Computed values

NbNi5 (space group Cmmm) / MACE-MPA-0 (machine-learned potential) / volume: 12.0 Å³ per atom
Li3MoO3F3 (space group R3), -1% biaxial strain in the (0001) plane / r2SCAN meta-GGA / unit-cell parameter a: 4.990 Å / c-axis lattice parameter: 13.94 Å / density: 3.675 g/cm³ / average nearest-neighbor distance ⟨dNN⟩: 1.872 Å / minimum first-shell distance around F: 1.938 Å / longest F–neighbour distance in the first coordination sphere: 2.129 Å
RbBaSrO6Br (space group R3m) / MACE-MPA-0 (machine-learned potential) / lowest optical-branch frequency at the BZ center (negative for an imaginary mode): 76.82 1/cm
CaZn3SeTe3 (space group R3m) / HSE06 hybrid DFT / theoretical Eg^dir: 2.239 eV
Na3TaO4 (space group C2/m) / BLYP / theoretical band gap Eg: 2.30 eV
NaInF2Cl2 (space group P4/mmm) / TM / E_form: -2.00 eV per atom
CrCdAlF6 (space group P312), on the lattice of CrCdInF6 / DFT-LDA (remark: doubtful: it relaxed to a cell whose proportions differ from the given one's by over 8%) / theoretical band gap Eg: 1.30 eV
La2BiO2 (space group I4/mmm), +1.6% biaxial strain in the (001) plane / r2SCAN meta-GGA / unit-cell parameter a: 4.143 Å / c-axis lattice parameter: 14.07 Å / density: 7.134 g/cm³ / average nearest-neighbor distance ⟨dNN⟩: 2.658 Å / minimum first-shell distance around La: 2.386 Å / longest La–neighbour distance in the first coordination sphere: 2.386 Å; vs measured: unstrained La2BiO2 (I4/mmm): a = 4.084 Å (powder)